{"formula": "In5GaP5As", "sg": "Pmm2", "xc": "hybrid DFT (HSE06)", "calculated widest gap near the Fermi level [eV]": 1.262, "calculated gap between filled and empty levels [eV]": 1.262}
{"formula": "La2YPt2", "sg": "P4/mbm", "case": "neutral Y-on-Pt antisite, 30-atom cell", "xc": "hybrid DFT (HSE06)", "density of states within about 0.4 eV of the Fermi level [states/eV per atom]": 0.810}
{"formula": "Cl2HfS2", "case": "Te_Cl center in a sheet, 1/12 substitution", "xc": "DFT (r2SCAN)", "net spin moment of the cell [μB]": 1, "largest spin moment on one atom [μB]": 0.451}
{"formula": "monoclinic BaCF", "sg": "C2/m", "case": "(010) surface, 4.3 Å slab", "xc": "r2SCAN+rVV10", "ionization potential [eV]": 4.48}
{"formula": "monoclinic Cu4Ni3", "sg": "C2/m", "xc": "DFT (r2SCAN)", "shortest distance between two atoms [Å]": 2.362}
{"formula": "AlB3P3As", "sg": "Pm", "case": "neutral As vacancy, 32-atom cell, from the pure elements", "xc": "N12", "remark": "doubtful: it includes the strain energy of another functional's geometry", "formation energy [eV]": 3.20}
{"formula": "HfTaS2Te2", "sg": "P3m1", "case": "neutral Hf vacancy, 24-atom cell, from the pure elements", "xc": "PET-MAD-S 1.6 (machine-learned potential)", "remark": "doubtful: it includes the strain energy of another functional's geometry", "formation energy [eV]": 4.53}
{"formula": "trigonal Hf9NbO3Ta2", "sg": "P-3m1", "xc": "AM05", "remark": "doubtful: it includes the strain energy of another functional's geometry", "energy of mixing from Hf3NbO and Hf3TaO in the Pm-3m structure [meV/atom]": -0.251}
{"formula": "hexagonal BiK4Rb2Sb", "sg": "P-6m2", "case": "Ba_Rb center (next to 3 Bi and 6 K), 1/6 substitution", "xc": "HSEsol", "largest spin moment on one atom [μB]": 0.011}
{"formula": "orthorhombic IO3Rb", "sg": "Pmn21", "case": "(100) surface, 12.6 Å slab", "xc": "hybrid DFT (HSE06)", "calculated smallest direct gap [eV]": 4.659, "expt.": "bulk IO3Rb (R3m): band gap = 4.0 eV (powder)"}
{"formula": "trigonal CNb2Se2", "sg": "P-3m1", "case": "neutral V_Nb center, pure-element reservoirs, 35-atom supercell", "xc": "rVV10", "formation energy [eV]": 4.92}
{"formula": "rhombohedral Hf2La4O12Ti", "sg": "R-3", "xc": "hybrid DFT (HSE06)", "density [g/cm³]": 7.725, "mean distance to the nearest neighbour [Å]": 2.083, "lattice constant a [Å]": 5.706, "lattice constant c [Å]": 26.36, "mean distance from Ti to its 6 nearest neighbours [Å]": 1.974, "mean distance from Hf to its 6 nearest neighbours [Å]": 2.079}
{"formula": "tetragonal CoTa2", "sg": "I4/mcm", "xc": "SG4", "density of states within about 0.2 eV of the Fermi level [states/eV per atom]": 0.854}
{"formula": "rhombohedral Cl6NbRb", "sg": "R-3", "case": "(11-20) surface, 14.1 Å slab", "xc": "PET-OMAD-S (machine-learned potential)", "surface energy [J/m²]": 0.03}
{"formula": "tetragonal CrNb2", "sg": "I4/mmm", "case": "neutral V_Nb center, simulation box of 27 atoms", "xc": "DFT (r2SCAN)", "mean outward shift of the defect site's first shell of neighbours [Å]": -0.031, "largest shift of a host atom [Å]": 0.145}
{"formula": "RuRhPtAl3", "sg": "Amm2", "case": "neutral Rh-on-Pt antisite, 24-atom cell", "xc": "DFT (PBEsol)", "density of states within about 0.4 eV of the Fermi level [states/eV per atom]": 0.213}